Calculated properties

monoclinic AlGaS₃ (C2/m), (001)-oriented surface, 6.9 Å film
functional: HSE06@PBE
ionization energy: 7.34 eV

monoclinic Hf₂SSe₃ (C2/m), ultrathin sheet, 1 layer
functional: optB88-vdW
ionization energy: 5.94 eV

monoclinic Sb₄Se₃Te₃ (C2/m), (010)-oriented surface, 4.1 Å film
functional: DFT (PBEsol)
ionization energy: 4.66 eV

monoclinic Ga₆S₂Se₃Te (Cm), ultrathin sheet, 3 layers
functional: r²SCAN+rVV10
remark: doubtful
ionization energy: 5.94 eV

monoclinic SSeSn (P2₁/m), ultrathin sheet, 1 layer
functional: PBE+D3
ionization energy: 6.43 eV

trigonal AgCl₆Cs₂Ga (P-3m1), (11-20)-oriented surface, 14.8 Å film
functional: DFT (PBE)
ionization energy: 5.62 eV

Na4SnS4 (P-421c), (001) surface, 13.9 Å film
functional: DFT-LDA
ionization energy: 6.09 eV

orthorhombic germanium(II) sulfide (Pnma), ultrathin sheet, 3 layers
functional: rev-vdW-DF2
ionization energy: 5.09 eV
experiment: GeS (orthorhombic (GeS-type, Pnma)): ionisation energy 5.7 eV (photoemission)

Ge5Si (Imm2), (100) surface, 8.0 Å film, hydrogen-capped
functional: HSE06 hybrid DFT
ionization energy: 4.91 eV

CrSiTe3, sheet
functional: HSE06 hybrid DFT
ionization energy: 5.37 eV

zinc-blende ZnS (F-43m), (110) surface, 5.7 Å film
functional: PBEsol+D3
ionization energy: 6.00 eV
experiment: ionisation energy 7.5 eV ((110) face, photoemission)

rhombohedral AlCdInO₄ (R3m), (11-20)-oriented surface, 6.7 Å film
functional: DFT (PBE)
ionization energy: 6.05 eV

Ga2InAsSb2 (P3m1), (11-20) surface, 4.3 Å film
functional: revPBE+D3
ionization energy: 4.70 eV

trigonal AlGaInN₃ (P3m1), (11-20)-oriented surface, 9.9 Å film
functional: PBE+D3
ionization energy: 5.32 eV

rhombohedral aluminum(III) oxide (Al₂O₃) (R3m), (11-20)-oriented surface, 6.0 Å film
functional: DFT (PBEsol)
ionization energy: 6.71 eV

monoclinic S₂SeTeZn₄ (Cm), (010)-oriented surface, 6.1 Å film
functional: HSE06@PBE
ionization energy: 6.36 eV

monoclinic AlGaO₃ (C2/m), (100)-oriented surface, 11.8 Å film
functional: DFT-LDA
ionization energy: 7.47 eV

AlB2N3 (Cm), (010) surface, 7.9 Å film
functional: DFT (PBE)
ionization energy: 5.07 eV

monoclinic BeHgTe₃Zn (Cm), (010)-oriented surface, 8.5 Å film
functional: LAK
ionization energy: 5.32 eV

hexagonal Ga₂SSe (P6₃mc), ultrathin sheet, 3 layers
functional: DFT (PBE)
remark: doubtful
ionization energy: 5.88 eV

B2 KCl (Pm-3m), (110) surface, 7.9 Å film
functional: PBE0@PBE
ionization energy: 6.92 eV
experiment: KCl (Fm-3m): ionisation energy 8.6 eV (slow-electron absorption)

germanium(IV) oxide (GeO₂), (001)-oriented slab, about 7 Å thick
functional: WC
ionization energy: 7.02 eV

AlB₃N₄, ultrathin sheet
functional: DFT (PBE)
ionization energy: 5.58 eV

hexagonal AlFHfN₂ (P-6m2), (11-20)-oriented surface, 6.6 Å film
functional: PBE0@PBE
ionization energy: 5.41 eV